Calculated properties

| Compound | Symmetry | System | expt. | Functional | Remark | Result |
|---|---|---|---|---|---|---|
| cubic indium(III) arsenide | #216 | [001], [110] shear strain component = +5.4% | - | LDA | - | mean NN distance 2.591 angstrom; shortest As–X distance (X in the first shell) 2.591 angstrom; longest As–neighbour distance in the first coordination sphere 2.632 angstrom |
| hexagonal diamond Si | P63/mmc | - | Si (Fd-3m): volume = 20.02 Å³/atom (298 K, diffraction) | r²SCAN | - | volume 20 Å^3/atom |
| FePt2Co | #166 | - | - | SCAN | - | magnetic moment per atom 1.4 μ_B/atom |
| Zr3N2 | R3m | - | - | PET-OMat-S (machine-learned potential) | - | isotropic shear modulus μ (Hill approximation) 57.91 GPa; Young's modulus (Voigt–Reuss–Hill average) 155.5 GPa; elastic modulus C11 302.4 GPa; elastic modulus C12 95.51 GPa; elastic modulus C13 92.24 GPa; elastic modulus C33 316.7 GPa |
| niobium(IV) oxide | #141 | +3% biaxial strain parallel to (001) | unstrained NbO2 (I41/a): volume = 11.59 Å³/atom (diffraction) | PBEsol | - | volume 12 Å^3/atom |
| rock-salt AgCl | Fm-3m | +4.5% shear strain between [001] and [110] | - | PBE | doubtful | harmonic mean of the directional hole effective masses 0.728 m₀ |
| germanium(II) iodide | - | nanosheet | - | PBEsol | - | ionization potential (IP) 5.8 eV |
| GaInPAs | #160 | -1.5% biaxial strain parallel to (0001) | - | GFN1-xTB (tight binding) | - | strain energy Es 4.055 meV atom⁻¹; mean in-plane normal stress in the tension-positive convention -1.812 GPa |
| CuGaO2 | P3m1 | at 2 GPa | - | PBE | - | volume strain εV -1.938 % |
| sulvanite-type copper tantalum sulfide | - | - | - | PBE | - | harmonic mean of the directional hole effective masses 0.846 m₀ |
| WPtSe4 | #10 | - | - | rev-vdW-DF2 | - | E_form -0.2 eV per atom |
| TiCrCSi | R3m | on the lattice of TiMoCSi | - | LAK | - | computed E_gap 0.0 eV |
| Cd4HgSe5 | P63mc | - | - | Stillinger-Weber (force field) | - | Debye temperature from elastic constants 233.3 K |
| Ni4As3Bi | #25 | uniaxially strained by -1% along [100] | - | MACE-MPA-0 (machine-learned potential) | - | strain energy Es 0.603 meV atom⁻¹; tension-positive uniaxial stress -1.212 GPa |
| ordered Si0.5Ge0.5 | #51 | +3% biaxial strain parallel to (010) | - | MACE-MPA-0 (machine-learned potential) | - | lowest optical-branch frequency at the BZ center (negative for an imaginary mode) 109.0 cm⁻¹ |
| ζ-dimanganese nitride | - | uniaxially strained by +1.2% along [001] | - | PBEsol | - | magnetic moment per atom 1.4 μ_B/atom |
| CuBr-IV | P4/nmm | +1.5% biaxial strain in the (001) plane | unstrained CuBr (F-43m): electronic permittivity = 4.062, refractive index = 2.16 (at 535 nm) | PBE+D3(BJ) | doubtful: the cell may not be fully relaxed | lowest optical-branch frequency at the BZ center (negative for an imaginary mode) 52.96 cm⁻¹; mean high-frequency relative permittivity 5.526; orientationally averaged refractive index in the long-wavelength limit 2.351 |
| SbTe | #225 | - | - | LDA | - | computed E_gap 0.0 eV |
| NbFeS2Te2 | #187 | - | - | SCAN | doubtful: it includes the strain energy of another functional's geometry | E_form -0.3 eV per atom |
| TiSnY2O6 | #155 | - | - | MACE-MPA-0+D3(BJ) (machine-learned potential) | - | lowest optical-branch frequency at the BZ center (negative for an imaginary mode) -297.7 cm⁻¹ |
| ZrNCl | - | sheet, +2.4% biaxial strain in its plane | - | WC | - | conduction band minimum below the vacuum level 4.9 eV |
| Pd4Au3Ag2In3 | P-3m1 | at 9 GPa | - | r²SCAN | - | volume strain εV -5.580 % |
| ZnMgCd2Se4 | #17 | - | - | PBE+D3 | - | E_form -0.8 eV per atom |
| InGaAl2P4 | R3m | -3% biaxial strain in the (0001) plane, other dimensions held | - | PET-OMAD-S (machine-learned potential) | - | lowest optical-branch frequency at the BZ center (negative for an imaginary mode) 44.36 cm⁻¹ |
| VSr3O4F | #140 | - | - | r²SCAN | - | computed gap between occupied and unoccupied bands at the sampled k-points (may overestimate the band gap, reported as 0 below 0.1 eV) 0.72 eV |
| YLa3O6 | #6 | -0.5% biaxial strain parallel to (001) | - | PBEsol | - | computed E_gap 3.7 eV |
| HfSSe | - | nanosheet, +0.8% uniaxial strain along the shortest lattice vector | - | PBE | - | strain energy Es 0.594 meV atom⁻¹; uniaxial stress (tension positive) 0.607 N/m |
| LiH | Fm-3m | +1.5% uniaxial strain along [110] | unstrained LiH (Fm-3m): volume = 8.16 Å³/atom (diffraction) | PBE+D3(BJ) | - | volume 7 Å^3/atom |
| YH2F | #123 | external pressure of 1.5 GPa | - | PBE | - | computed E_gap 2.5 eV |
| Al2In2BN5 | #160 | - | - | PET-MAD-S 1.6 (machine-learned potential) | - | elastic modulus C11 -1465 GPa; elastic modulus C12 1859 GPa; elastic modulus C13 105.2 GPa; elastic modulus C33 447.6 GPa; elastic modulus C44 -26.95 GPa |
| ordered NiGe0.5Si0.5 | #26 | -1.5% biaxial strain parallel to (001) | - | PBEsol | - | DOS within ~0.2 eV of EF 0.263 states/eV per atom |
| B3 zinc(II) oxide | - | biaxially strained by -1.5% in the (111) plane, cell otherwise fixed | - | PET-OMat-S (machine-learned potential) | - | lowest optical-branch frequency at the BZ center (negative for an imaginary mode) 382.9 cm⁻¹ |